Crystal	Space group	Case	Method	Remark	Result	expt.
SnHgSeTe	P3m1, No. 156	-	rVV10	without LO-TO splitting	highest zone-center phonon frequency 168 cm-1	-
Zn₂SrSb₂	P-3m1, No. 164	uniaxially strained by +2.4% along [1-100]	DFT-PBEsol	-	volume 26.8 Å³/atom	unstrained Zn2SrSb2 (P-3m1): volume 27.06 Å³/atom (diffraction)